- FeTiCa2O6 (P4/mmm, no. 123): DFT-PBEsol formation energy -2.62 eV/atom
- Zn2SSe (Cm, no. 8), (100) plane strained biaxially by +1%: DFT-PBEsol longest distance from Zn to its first shell of neighbours 2.455 Å, strain normal to the (100) plane -0.642 %
- PtPdFe2 (P4mm): DFT-PBE magnetic moment 1.56 μB/atom
- CuGaAsCl (Cc), -1.5% uniaxial strain along [010]: MACE-MPA-0 (machine-learned potential) energy relative to the unstrained cell 0.434 meV/atom, uniaxial stress, positive in tension -0.396 GPa
- PbO, sheet: HSE06@PBE ionization potential 5.75 eV
- InSe, freestanding sheet, isotropic in-plane strain of -1%: PET-OMat-S (machine-learned potential) (remark: without LO-TO splitting) highest zone-center phonon 218 cm-1
- InTe (Pm-3m, no. 221): DFT-PBE density of states within about 0.2 eV of the Fermi level 0.671 states/eV per atom, mean Fermi velocity 7.112 10⁵ m/s
- MnSb (P6_3/mmc, no. 194), wurtzite starting geometry: DFT-r2SCAN (remark: doubtful: it includes the strain energy of another functional's geometry) energy relative to the P63/mmc structure 142.5 meV/atom
- Cu2Th (P6/mmm, no. 191): PET-OMat-S (machine-learned potential) elastic constant C44 21.93 GPa, Poisson's ratio (Hill average) 0.377, longitudinal speed of sound in a polycrystal 3.535 km/s, transverse speed of sound in a polycrystal 1.569 km/s, elastic Debye temperature 196.3 K
- CdZn2Mg3O6 (Pm, no. 6), uniaxially strained by -0.8% along [010]: HSE06@PBE theoretical band gap 2.78 eV
- Cd3ZnSe4 (I-42m, no. 121), uniaxially strained by -1.6% along [110]: PBE+D3(BJ) volume 23.4 Å³/atom
- Cs2NaFeF6 (Fm-3m), -4.5% biaxial strain in the (001) plane: DFT-PBEsol largest spin moment on one atom 4.114 μB, energy relative to the unstrained cell 17.46 meV/atom, mean in-plane stress, positive in tension -3.914 GPa
- Pb4S2SeTe (Cmmm, no. 65): r2SCAN0 theoretical band gap 1.28 eV
- InAlGa2As2Bi2 (Pm, no. 6): DFT (LDA) (remark: without LO-TO splitting) highest zone-center phonon 340 cm-1
- wurtzite ZnSe, uniaxially strained by +0.5% along [0001]: DFT-PBEsol energy relative to the unstrained cell 0.125 meV/atom, uniaxial stress, positive in tension 0.418 GPa
- beta′-AgZn (Pm-3m), -1% biaxial strain in the (001) plane: DFT-PBE density of states within about 0.2 eV of the Fermi level 0.249 states/eV per atom, mean Fermi velocity 14.04 10⁵ m/s, energy relative to the unstrained cell 1.151 meV/atom, mean in-plane stress, positive in tension -1.028 GPa
- HfSSe, freestanding sheet, constrained to the MoSSe lattice: DFT-PBEsol theoretical band gap 0.00 eV
- CoRuMn2Ge2 (P-6m2, no. 187): AM05 volume 12.5 Å³/atom
- PbLa2SiO6 (I4/m, no. 87): MACE-MPA-0 (machine-learned potential) (remark: without LO-TO splitting) highest zone-center phonon 687 cm-1
- MgAl2SiO6 (P-6m2): DFT-PBE (remark: doubtful: the cell is unstable against strain in DFT) elastic constant C11 135.5 GPa, elastic constant C12 371.0 GPa, elastic constant C13 78.72 GPa, elastic constant C33 120.5 GPa, elastic constant C44 61.80 GPa
- W3ReS4Se4 (P3m1), at 4 GPa: PBE+D3(BJ) volume 17.3 Å³/atom
- demicheleite-(I) (BiSI) (Pnma), +3% uniaxial strain along [010]: PET-OMAD-S+D3(BJ) (machine-learned potential) volume 27.2 Å³/atom [experimental value: unstrained BiSI (Pnma): volume = 29.62 Å³/atom (diffraction)]
- SnCdS2 (P4/nmm, no. 129): DFT-PBE density of states within about 0.2 eV of the Fermi level 0.206 states/eV per atom
- SnSi3C4 (P3m1, no. 156), (0001) plane strained biaxially by +1.5%: DFT-PBEsol static dielectric constant 11.6